1. 21R-silicon carbide, -0.8% biaxial strain in the (0001) plane: DFT-PBE lattice strain perpendicular to the (0001) planes 0.156 %
2. rock-salt titanium nitride, +1.5% uniaxial strain along [110]: DFT-PBEsol atomic volume 9.4 Å3/atom; vs measured: unstrained TiN (Fm-3m): volume = 9.51 Å³/atom (diffraction)
3. Ta2WCN2 [Pm]: MACE-MPA-0 (machine-learned potential) (remark: doubtful: it relaxed to a cell whose proportions differ from the given one's by over 8%) lowest q = 0 optical phonon frequency ν_opt (minus sign if imaginary) 74.00 cm⁻¹
4. ordered Ta0.5Nb1.5Se3 [Pm], +1% biaxial strain in the (001) plane: PET-OMat-S (machine-learned potential) atomic volume 21.0 Å3/atom
5. TaSi2 [Fm-3m]: DFT-PBEsol (remark: doubtful) avg. Fermi velocity v_F 6.088 10⁵ m/s
6. Sr2MoWO8 [I-4]: DFT-PBE directionally averaged hole effective mass (harmonic mean) 2.704 m₀
7. GeSb2SeTe3, sheet, -0.5% uniaxial strain along a shortest lattice vector: DFT-PBEsol energy difference ΔE with respect to the unstrained lattice 0.226 meV/atom, σ_2D (uniaxial, tensile positive) -0.501 N/m
8. Cd2Zn2S3Se [Pmm2]: Stillinger-Weber (force field) lowest q = 0 optical phonon frequency ν_opt (minus sign if imaginary) 71.09 cm⁻¹
9. fluorite zirconium dioxide: DFT-PBEsol cell parameter a 5.067 angstrom, ρ_calc 6.291 g/cm^3, mean nearest-neighbour distance 2.194 angstrom, shortest interatomic distance involving Zr 2.194 angstrom; vs measured: a = 5.09 Å (cubic, high-temperature phase), density = 5.89 g/cm³ (cubic, single crystal)
10. Fe6Co5Ni [Pmmm], +1.6% uniaxial strain along [010]: DFT-PBE average DOS within approximately ±0.4 eV of the Fermi level 0.843 states/eV per atom, near-E_F spin polarization -62.89 %, maximum atom-resolved spin moment 2.807 Bohr magnetons, energy difference ΔE with respect to the unstrained lattice 1.065 meV/atom, uniaxial tensile stress (negative in compression) 1.676 GPa
11. HfZrO4 [Pban]: DFT-PBEsol (remark: doubtful) ε_s 58.7; vs measured: Hf0.5Zr0.5O2 (alloy, mixed orthorhombic/tetragonal): static permittivity = 36 (298 K, 10 nm ALD film, oxygen-rich (10 s ozone dose), 1 kHz, zero bias, small-signal capacitance)
12. CoAuGeSi [Pmn2_1], -3.6% biaxial strain in the (010) plane: DFT-PBEsol d_max from Au to its first coordination shell 3.005 angstrom, lattice strain perpendicular to the (010) planes 4.596 %